Computed values

| crystal | space group | case | observed | functional | remark | theoretical band-gap energy [eV] |
|---|---|---|---|---|---|---|
| trigonal Na₆LiSc₁₄As₇S₁₄ | P-3 | - | - | HSE06 | - | 0.8 |
| monoclinic PbRh₂O₄ | P2₁/m | - | - | HSE06 | - | 2.1 |
| CsAl(CN2)2 | Fdd2 | no spin | - | r²SCAN | - | 4.2 |
| triclinic Mg₂AlF₇ | P-1 | - | - | DD-RSH-CAM | - | 14.3 |
| trigonal Ba₃Hf₄Ta₄O₂₁ | P3c1 | - | - | HSE06 | - | 4.8 |
| alpha-Zr₂N₂S | - | - | Zr2N2S (P63/mmc): optical gap = 2.9 eV (film, nanostructure, 99 nm, ellipsometry) | HSE06 | - | 1.4 |
| 3C-SiC | F-43m | - | band gap = 2.3 eV (β, sphalerite, 298 K) | DD-r²SCANH | - | 2.6 |
| Rb5AlO4 | Pbca | - | - | HSE06 | - | 2.8 |
| monoclinic Cu₂CdSnSe₂S₂ | C2 | - | - | r²SCAN | - | 0.1 |
| tetragonal Li₃PtGe₃ | P-4m2 | - | - | PBEsol | - | 0.0 |
| rhombohedral PbSn₂As₂ | R-3m | - | - | optB86b-vdW | - | 0.0 |
| half-Heusler LiInSi | - | - | - | HSE06 | - | 0.6 |
| triclinic Sm₂B₄O₉ | P-1 | - | - | an optimally tuned hybrid | 4f levels left out | 8.5 |
| monoclinic Bi₂FeCrO₆ | Pc | - | Bi2FeCrO6 (phase not stated): band gap = 1.5 eV (solar cell absorber, gap depends on Fe/Cr ordering) | r²SCAN+U | - | 2.1 |
| orthorhombic ZnGaON | Pmc2₁ | - | - | HSE06 | - | 1.8 |
| orthorhombic KTlBaZn₂Si₂Te₈ | P222 | - | - | HSE06 | - | 1.7 |